DFT results

Q: What does LDA give for tetragonal SnTiPb₂O₆ [#99] (-1.2% [001] uniaxial strain)?
A: The electron effective mass is 0.48 m_0.

Q: What does PBE+D3(BJ) give for cubic CeO₂ (+2% [110] uniaxial strain)?
A: The minimum optical phonon frequency ω_min at the Γ point (imaginary modes negative) is 282.8 cm^-1.

Task: estimate the PW91 result for antiperovskite ZnCo₃C.
Answer: calculated band gap Eg 0.00 eV

Task: estimate the PBE result for MnFeCo [I4mm] (+2.25% shear strain between [100] and [001]) (remark: doubtful).
Answer: magnetic moment per atom 0.46 μB/atom

Q: What does HSE06 give for orthorhombic GaSc₃N₄ [#65]?
A: The calculated Eg (direct) is 1.613 eV.

Q: What does r2SCAN give for NaCrF3 [Cmcm] (remark: doubtful: it includes the strain energy of another functional's geometry)?
A: The formation energy per atom is -2.76 eV/atom.

Task: estimate the PBEsol result for monoclinic Sn₃CuAu₂ [#8] (-1% (010) biaxial strain).
Answer: strain energy 1.395 meV atom⁻¹ and ⟨σ∥⟩ (tension positive) -1.195 GPa

Q: What does PET-OMat-S+D3(BJ) (machine-learned potential) give for CdI2-type SnSe₂?
A: The bulk modulus K is 36 GPa.

Q: What does GLLB-SC give for rhombohedral GaInSc₂Se₆ [#146] (+2% (0001) biaxial strain, out-of-plane dimension fixed)?
A: The harmonic mean of the directional hole effective masses is 0.742 m_0.

Task: estimate the r²SCAN+rVV10 result for Pd5B [I4/mmm] (+2.4% uniaxial strain along [110]).
Answer: density of states within about 0.2 eV of the Fermi energy 0.642 states/eV per atom, strain energy 4.550 meV atom⁻¹ and uniaxial tensile stress (negative in compression) 4.381 GPa

Task: estimate the PBEsol result for Sc2In2Al3N7 [R3m].
Answer: lattice parameter along the a axis 3.078 Å, lattice parameter c 53.01 Å, density 5.709 g/cc, mean distance to the closest neighbouring atom 2.150 Å, shortest bond length from Al to its first coordination sphere 2.088 Å and maximum distance from Al to its first-shell neighbors 2.122 Å

Q: What does PBE0 give for tetragonal ScSbO₄ [#82]?
A: The calculated Eg (direct) is 6.117 eV.

Q: What does PBEsol give for Hf3TiN4 [Pm-3m] (+2% biaxial strain in the (111) plane)?
A: The mean atomic volume is 11.2 A^3/atom.

Q: What does PBEsol give for orthorhombic perovskite PbBaO₃ (C2/m before relaxation)?
A: The mean atomic volume is 15.7 A^3/atom.
As measured, it has a volume of 15.44 Å³/atom (diffraction).

Q: What does PBEsol give for cubic SiC₇ [#215]?
A: The minimum optical phonon frequency ω_min at the Γ point (imaginary modes negative) is 522.2 cm^-1 and the mean electronic dielectric constant ε∞ is 6.519.

Q: What does r2SCAN give for tetragonal Nb₂SrPbO₆ [#123] (-1.2% (001) biaxial strain)?
A: The (001) out-of-plane strain is 0.861 %.

Task: estimate the PBE result for Cd2Zn2S3Se [P3m1] (+1% biaxial strain in the (0001) plane).
Answer: calculated Eg (direct) 0.911 eV

Task: estimate the r2SCAN result for orthorhombic Fe₂KSe₃ [#63].
Answer: density of states within about 0.4 eV of the Fermi energy 0.603 states/eV per atom, DOS spin polarization near EF 21.29 % and maximum local spin moment 2.935 μ_B
Experiment gives it an ordered moment of 2.1 μB (for Fe, 5 K, neutron powder diffraction).

Q: What does PBEsol give for cubic In₂RuLi [#225] (+4.5% (110) biaxial strain)?
A: The minimum optical phonon frequency ω_min at the Γ point (imaginary modes negative) is 96.72 cm^-1.

Task: estimate the GFN1-xTB (tight binding) result for hexagonal TiS₂ [#194] (remark: doubtful: it relaxed to a cell whose proportions differ from the given one's by over 8%).
Answer: mean atomic volume 17.1 A^3/atom
In the lab, TiS2 (C2/m) shows a volume of 39.12 Å³/atom (diffraction).

Task: estimate the PBE result for LuMnNi4In2 [R-3m] (+1.6% biaxial strain in the (0001) plane).
Answer: density of states within about 0.2 eV of the Fermi energy 0.610 states/eV per atom, DOS spin polarization near EF -22.86 %, maximum local spin moment 3.663 μ_B, strain energy 5.295 meV atom⁻¹ and ⟨σ∥⟩ (tension positive) 3.423 GPa

Task: estimate the r2SCAN result for orthorhombic TaNiO₄ [#65] (remark: doubtful: it includes the strain energy of another functional's geometry).
Answer: formation energy per atom -2.17 eV/atom

Task: estimate the PBE result for CdGeN2 [P3m1].
Answer: minimum optical phonon frequency ω_min at the Γ point (imaginary modes negative) 83.25 cm^-1

Q: What does PBEsol give for cubic Cr₂FeS₄ [#227] (+1.2% [110] uniaxial strain)?
A: The density of states within about 0.4 eV of the Fermi energy is 0.519 states/eV per atom, the DOS spin polarization near EF is 78.57 %, the maximum local spin moment is 2.682 μ_B, the strain energy is 0.752 meV atom⁻¹ and the uniaxial tensile stress (negative in compression) is 1.219 GPa.
When Cr2FeS4 (Fd-3m) is measured, the ordered moment is 4.2 μB (for Fe, at 4.2 K, by neutron diffraction, on a powder).